Simulation summary

Q: What does PBE+D3(BJ) give for Pt4S3Se3Te2 in P3m1?
A: The E_form is 0.03 eV per atom.

Task: estimate the GW (G0W0@PBE) result for rutile GeO2 in P4_2/mnm (at 4 GPa).
Answer: computed VBM–CBM gap 4.32 eV
In experiments on GeO2 (rutile, P42/mnm) at ambient pressure, the band gap is 4.6 eV (single crystal, spectroscopic ellipsometry).

Task: estimate the GGA-PBE result for the Mn-Fe-Ni compound MnFe2Ni3 in Pmmm (-3.6% biaxial strain in the (100) plane).
Answer: computed VBM–CBM gap 0.00 eV

Task: estimate the MS2 result for an isolated sheet of Mo2S3Se (remark: doubtful).
Answer: VBM depth below vacuum 5.69 eV

Task: estimate the PET-MAD-S 1.6 (machine-learned potential) result for In2Ga2P3As in Pmm2.
Answer: E_form -0.41 eV per atom

Q: What does r²SCAN give for KCrS2 in R-3m (-1.2% biaxial strain in the (0001) plane)?
A: The lattice parameter a is 3.604 angstrom, the c lattice constant is 21.41 angstrom, the density ρ is 3.210 g/cm³, the avg. NN distance r_NN is 2.605 angstrom, the min. K–1NN distance is 3.097 angstrom and the first-shell K bond distance (max.) is 3.097 angstrom.
In experiments on unstrained KCrS2 (F5_1, R-3m), a = 3.62, c = 21.16 Å.

Task: estimate the GGA-PBEsol result for GeSi2O6 in C222 (-1.5% biaxial strain in the (001) plane).
Answer: first-shell O bond distance (max.) 1.728 angstrom and strain component in the direction normal to (001) 1.842 %

Q: What does SevenNet-0 (machine-learned potential) give for Cs2FBr in P4/mbm?
A: The single-crystal elastic constant C44 is 5.36 GPa, the Hill-averaged Poisson ratio is 0.297, the polycrystalline longitudinal sound velocity is 2.385 km/s, the S-wave velocity of the polycrystalline material is 1.281 km/s and the elastic Debye temperature θ_D is 126.8 K.

Q: What does rev-vdW-DF2 give for NaInH4 (sodium indium hydride) in R-3m?
A: The cell volume per atom is 11.6 A^3/atom.

Q: What does LDA give for K2Li8TaNbO10 in P1 (-0.8% biaxial strain in the (010) plane)?
A: The strain energy is 0.973 meV per atom and the mean biaxial stress (tension positive) is -1.486 GPa.

Q: What does GGA-PBEsol give for Ce2NiSi3 (cerium nickel silicide) in P-6m2?
A: The density ρ is 6.334 g/cm³, the avg. NN distance r_NN is 2.554 angstrom, the lattice parameter a is 4.032 angstrom, the c lattice constant is 7.881 angstrom and the avg. NN distance at the Ce site (12 neighbors) is 3.050 angstrom.

Q: What does LDA give for CuCl2 (copper chloride) in Pnnm (-2% biaxial strain in the (010) plane) (remark: doubtful)?
A: The strain energy is 2.971 meV per atom and the mean biaxial stress (tension positive) is -1.433 GPa.

Q: What does HSE06@PBE give for NaKCl2 in P4/mmm?
A: The computed VBM–CBM gap is 6.07 eV.

Task: estimate the GGA-PBEsol result for Mn2STe in R-3m (+2.4% uniaxial strain along [0001]).
Answer: net magnetic moment μ 0.00 Bohr magnetons per atom

Q: What does PBE+D3(BJ) give for GeSSe in P3m1?
A: The cell volume per atom is 20.8 A^3/atom.

Task: estimate the r²SCAN result for the Pd-Au-Ag compound PdAuAg6 in P4/mmm (-1.6% biaxial strain in the (001) plane).
Answer: cell volume per atom 16.8 A^3/atom

Task: estimate the r²SCAN result for LaTaN2O in Fmmm (-1% uniaxial strain along [010]).
Answer: strain energy 1.417 meV per atom and axial stress under uniaxial loading (tensile positive) -3.284 GPa

Task: estimate the GGA-PBEsol result for MgCu2SnS4 (magnesium copper tin sulfide) in I-4 (-0.75% uniaxial strain along [001]).
Answer: strain averaged over the two transverse directions 0.309 %

Task: estimate the GGA-PBEsol result for LaAgSTe in P2_1/c (-1.6% biaxial strain in the (010) plane).
Answer: computed min. direct gap 0.608 eV

Task: estimate the PBE+D3(BJ) result for W2S3Se in Cm (+2% biaxial strain in the (100) plane, other dimensions held).
Answer: strain energy 11.99 meV per atom and mean biaxial stress (tension positive) 5.345 GPa

Q: What does GGA-PBEsol give for NaLiNb2O6 (sodium lithium niobium oxide) in R3?
A: The lattice parameter a is 5.335 angstrom, the c lattice constant is 13.80 angstrom, the density ρ is 4.565 g/cm³, the avg. NN distance r_NN is 1.957 angstrom, the min. O–1NN distance is 1.884 angstrom and the first-shell O bond distance (max.) is 2.294 angstrom.

Task: estimate the r²SCAN result for α-GaN (-1.5% biaxial strain in the (0001) plane).
Answer: computed min. direct gap 2.371 eV
Experimentally, unstrained GaN (P63mc) has a band gap of 3.4 eV (bulk).

Q: What does GGA-PBE give for Li2NbBiO6 in R3?
A: The computed VBM–CBM gap is 1.60 eV.

Task: estimate the GGA-PBEsol result for W4AlN5 (tungsten aluminum nitride) in I4/m (at 3 GPa).
Answer: lattice parameter a 6.789 angstrom, c lattice constant 4.196 angstrom, density ρ 14.29 g/cm³, avg. NN distance r_NN 2.045 angstrom and avg. NN distance at the Al site (6 neighbors) 2.001 angstrom